Calculated properties

Ga<sub>7</sub>P<sub>4</sub>Sb<sub>3</sub> (No. 8), ε<sub>biax</sub> = +0.75% in the (001) plane / DFT-PBE / cell parameter a: 13.72 angstrom / lattice parameter b: 4.140 angstrom / lattice parameter c: 12.20 angstrom / density: 4.705 g/cm3 / avg. NN distance r<sub>NN</sub>: 2.451 angstrom / shortest Sb–neighbor distance in the first coordination shell: 2.616 angstrom
SrGe<sub>2</sub> (No. 164) / DFT-PBEsol / cell parameter a: 4.110 angstrom / lattice parameter c: 5.071 angstrom / density: 5.214 g/cm3 / avg. NN distance r<sub>NN</sub>: 2.755 angstrom [expt.: a = 4.104, c = 5.165 Å (diffraction)]
IrNi7Ge2Si6 (Pm), +2% biaxial strain in the (001) plane / DFT-PBE / cell parameter a: 5.384 angstrom / lattice parameter b: 3.465 angstrom / lattice parameter c: 11.30 angstrom / density: 7.222 g/cm3 / avg. NN distance r<sub>NN</sub>: 2.331 angstrom / shortest Ni–neighbor distance in the first coordination shell: 2.282 angstrom
Li<sub>6</sub>In<sub>5</sub>Ga (No. 156) / DFT-PBE / cell parameter a: 4.817 angstrom / lattice parameter c: 11.73 angstrom / density: 4.831 g/cm3 / avg. NN distance r<sub>NN</sub>: 2.878 angstrom
ordered Zr<sub>0.5</sub>Ti<sub>0.5</sub>Si (No. 31), ε<sub>biax</sub> = -1% in the (001) plane / DFT-PBE / cell parameter a: 3.690 angstrom / lattice parameter b: 6.705 angstrom / lattice parameter c: 5.210 angstrom / density: 5.031 g/cm3 / avg. NN distance r<sub>NN</sub>: 2.533 angstrom / shortest Si–neighbor distance in the first coordination shell: 2.428 angstrom
Cd<sub>2</sub>SnMgO<sub>4</sub> (No. 25) / DFT-PBE / cell parameter a: 3.577 angstrom / lattice parameter b: 7.482 angstrom / lattice parameter c: 4.932 angstrom / density: 5.432 g/cm3 / avg. NN distance r<sub>NN</sub>: 2.093 angstrom
CrMnO<sub>4</sub> (No. 65), at 10 GPa / DFT-PBEsol / cell parameter a: 6.124 angstrom / lattice parameter b: 6.127 angstrom / lattice parameter c: 2.825 angstrom / density: 5.356 g/cm3 / avg. NN distance r<sub>NN</sub>: 1.855 angstrom / shortest O–neighbor distance in the first coordination shell: 1.853 angstrom
Pb<sub>2</sub>NbSnO<sub>6</sub> (No. 123), at 2.5 GPa / DFT-PBE / cell parameter a: 4.108 angstrom / lattice parameter c: 8.209 angstrom / density: 8.654 g/cm3 / avg. NN distance r<sub>NN</sub>: 2.196 angstrom / average of the 6 shortest interatomic distances from the Nb site: 2.028 angstrom
potassium titanium tantalum oxide KTi2TaO6 (P4mm, tetragonal), at 15 GPa / DFT-PBE (remark: not the ground state) / cell parameter a: 3.851 angstrom / lattice parameter c: 7.846 angstrom / density: 5.877 g/cm3 / avg. NN distance r<sub>NN</sub>: 1.987 angstrom / shortest K–neighbor distance in the first coordination shell: 2.654 angstrom / longest K–neighbour distance in the first coordination sphere: 2.727 angstrom
monoclinic ZrO2 (P21/c), -1.5% uniaxial strain along [010] / DFT-PBEsol / cell parameter a: 5.163 angstrom / lattice parameter b: 5.133 angstrom / lattice parameter c: 5.340 angstrom / density: 5.871 g/cm3 / avg. NN distance r<sub>NN</sub>: 2.072 angstrom / shortest Zr–neighbor distance in the first coordination shell: 2.037 angstrom [expt.: ZrO2 (P21/c): a = 5.147, b = 5.204, c = 5.313 Å (X-ray powder diffraction, on the paper's own axes); unstrained ZrO2 (α, monoclinic, P21/c): density 5.68 g/cm³ (293 K)]
Si<sub>2</sub>C<sub>3</sub> (No. 160), at 6 GPa / DFT-PBEsol / cell parameter a: 2.779 angstrom / lattice parameter c: 40.70 angstrom / density: 3.376 g/cm3 / avg. NN distance r<sub>NN</sub>: 1.724 angstrom / shortest Si–neighbor distance in the first coordination shell: 1.759 angstrom / longest Si–neighbour distance in the first coordination sphere: 1.940 angstrom
beta-Ga2O3 (C2/m), +1.5% biaxial strain in the (010) plane / DFT-PBEsol / cell parameter a: 12.47 angstrom / lattice parameter b: 3.024 angstrom / lattice parameter c: 5.901 angstrom / density: 5.761 g/cm3 / avg. NN distance r<sub>NN</sub>: 1.878 angstrom / shortest Ga–neighbor distance in the first coordination shell: 1.845 angstrom [expt.: Ga2O3 (monoclinic beta, C2/m): a = 12.21, b = 3.04, c = 5.8 Å (on the paper's own axes); unstrained Ga2O3 (beta, C2/m): density 5.88 g/cm³]
Sc2PCl (Fmmm), at 6 GPa / DFT-r2SCAN / cell parameter a: 6.889 angstrom / lattice parameter b: 7.435 angstrom / lattice parameter c: 11.65 angstrom / density: 3.480 g/cm3 / avg. NN distance r<sub>NN</sub>: 2.569 angstrom / shortest Cl–neighbor distance in the first coordination shell: 2.511 angstrom
ScMn<sub>2</sub>AlAs (No. 107), ferromagnetic (001) sheets with alternating magnetization / DFT-PBEsol / cell parameter a: 3.771 angstrom / lattice parameter c: 10.75 angstrom / density: 5.577 g/cm3 / avg. NN distance r<sub>NN</sub>: 2.493 angstrom
ordered In<sub>0.5</sub>Al<sub>0.5</sub>N (No. 156), at 20 GPa / DFT-PBEsol / cell parameter a: 3.186 angstrom / lattice parameter c: 5.307 angstrom / density: 6.043 g/cm3 / avg. NN distance r<sub>NN</sub>: 1.892 angstrom / shortest In–neighbor distance in the first coordination shell: 2.038 angstrom / longest In–neighbour distance in the first coordination sphere: 2.099 angstrom
Nb<sub>2</sub>CN (No. 129), uniaxial strain ε = +3% along [001] / DFT-PBE / cell parameter a: 3.128 angstrom / lattice parameter c: 9.220 angstrom / density: 7.798 g/cm3 / avg. NN distance r<sub>NN</sub>: 2.213 angstrom / shortest N–neighbor distance in the first coordination shell: 2.215 angstrom / longest N–neighbour distance in the first coordination sphere: 2.397 angstrom
TiPtNi<sub>2</sub>Si<sub>4</sub> (No. 6), uniaxial strain ε = +1.5% along [001] / DFT-PBEsol / cell parameter a: 5.636 angstrom / lattice parameter b: 3.034 angstrom / lattice parameter c: 6.258 angstrom / density: 7.337 g/cm3 / avg. NN distance r<sub>NN</sub>: 2.368 angstrom / shortest Ni–neighbor distance in the first coordination shell: 2.316 angstrom
NbSiC<sub>2</sub> (No. 156), ε<sub>biax</sub> = +2% in the (0001) plane / DFT-r2SCAN / cell parameter a: 3.288 angstrom / lattice parameter c: 10.79 angstrom / density: 4.769 g/cm3 / avg. NN distance r<sub>NN</sub>: 1.968 angstrom / shortest C–neighbor distance in the first coordination shell: 1.867 angstrom / longest C–neighbour distance in the first coordination sphere: 2.179 angstrom
Ti2V3Ga3 (P63/mcm) / DFT-PBE / cell parameter a: 7.460 angstrom / lattice parameter c: 5.049 angstrom
MnPS3 (C2/m), -4.5% uniaxial strain along [100] / rev-vdW-DF2 / cell parameter a: 5.723 angstrom / lattice parameter b: 10.56 angstrom / lattice parameter c: 6.677 angstrom / density: 3.116 g/cm3 / avg. NN distance r<sub>NN</sub>: 2.132 angstrom / shortest P–neighbor distance in the first coordination shell: 2.021 angstrom [expt.: MnPS3 (C2/m): a = 6.077, b = 10.524, c = 6.796 Å (on the paper's own axes)]
LaCeH<sub>6</sub> (No. 166) / DFT-PBEsol / cell parameter a: 3.835 angstrom / lattice parameter c: 18.85 angstrom / density: 5.916 g/cm3 / avg. NN distance r<sub>NN</sub>: 2.318 angstrom / shortest H–neighbor distance in the first coordination shell: 2.303 angstrom / longest H–neighbour distance in the first coordination sphere: 2.753 angstrom
MoS<sub>2</sub>, two-dimensional crystal / DFT-PBEsol / cell parameter a: 3.140 angstrom / avg. NN distance r<sub>NN</sub>: 2.391 angstrom / thickness d from the bottommost to the topmost atom: 3.119 angstrom / shortest S–neighbor distance in the first coordination shell: 2.391 angstrom / longest S–neighbour distance in the first coordination sphere: 2.391 angstrom
Mn2FeCo (Pmm2) / DFT-PBE (remark: doubtful) / cell parameter a: 2.467 angstrom / lattice parameter b: 3.921 angstrom / lattice parameter c: 4.301 angstrom / density: 8.965 g/cm3 / avg. NN distance r<sub>NN</sub>: 2.419 angstrom
Nb<sub>4</sub>BPTe<sub>2</sub> (No. 164), ε<sub>biax</sub> = -1.5% in the (0001) plane / DFT-PBE / cell parameter a: 3.553 angstrom / lattice parameter c: 13.08 angstrom / density: 7.761 g/cm3 / avg. NN distance r<sub>NN</sub>: 2.502 angstrom / shortest P–neighbor distance in the first coordination shell: 2.416 angstrom / longest P–neighbour distance in the first coordination sphere: 2.416 angstrom
ordered ZrS<sub>0.25</sub>Se<sub>1.5</sub>Te<sub>0.25</sub> (No. 156), ε<sub>biax</sub> = +1% in the (0001) plane / PBE+D3(BJ) / cell parameter a: 3.769 angstrom / lattice parameter c: 24.25 angstrom / density: 5.556 g/cm3 / avg. NN distance r<sub>NN</sub>: 2.686 angstrom / shortest S–neighbor distance in the first coordination shell: 2.567 angstrom / longest S–neighbour distance in the first coordination sphere: 2.567 angstrom
YSc3In2N6 (Pmm2) / DFT-PBE / cell parameter a: 3.298 angstrom / lattice parameter b: 4.670 angstrom / lattice parameter c: 9.818 angstrom / density: 5.902 g/cm3 / avg. NN distance r<sub>NN</sub>: 2.282 angstrom
Co<sub>2</sub>InAlO<sub>5</sub> (No. 194) / PBE+U / cell parameter a: 3.320 angstrom / lattice parameter c: 22.23 angstrom
Rb<sub>3</sub>Cr<sub>2</sub>O<sub>2</sub>F<sub>7</sub> (No. 15) / PBE+U / cell parameter a: 6.128 angstrom / lattice parameter b: 10.60 angstrom / lattice parameter c: 14.92 angstrom / lattice angle β of the conventional cell: 90.60 deg
TiNb<sub>4</sub>C<sub>2</sub>N<sub>3</sub> (No. 166), at 5 GPa / DFT-PBE / cell parameter a: 3.101 angstrom / lattice parameter c: 38.18 angstrom / density: 7.606 g/cm3 / avg. NN distance r<sub>NN</sub>: 2.187 angstrom / shortest N–neighbor distance in the first coordination shell: 2.194 angstrom / longest N–neighbour distance in the first coordination sphere: 2.232 angstrom
ordered MgIn<sub>0.5</sub>Ga<sub>1.5</sub>O<sub>4</sub> (No. 166) / DFT-PBEsol / cell parameter a: 5.976 angstrom / lattice parameter c: 15.00 angstrom / density: 5.377 g/cm3 / avg. NN distance r<sub>NN</sub>: 2.005 angstrom
Sn<sub>2</sub>SiC (No. 160), at 2 GPa / r2SCAN+rVV10 / cell parameter a: 3.594 angstrom / lattice parameter c: 20.74 angstrom / density: 5.959 g/cm3 / avg. NN distance r<sub>NN</sub>: 2.131 angstrom / shortest Si–neighbor distance in the first coordination shell: 1.810 angstrom / longest Si–neighbour distance in the first coordination sphere: 1.810 angstrom
Pb<sub>2</sub>TiSnO<sub>6</sub> (No. 87) / DFT (LDA) / cell parameter a: 5.569 angstrom / lattice parameter c: 8.013 angstrom / density: 9.048 g/cm3 / avg. NN distance r<sub>NN</sub>: 2.086 angstrom / shortest O–neighbor distance in the first coordination shell: 1.944 angstrom / longest O–neighbour distance in the first coordination sphere: 2.054 angstrom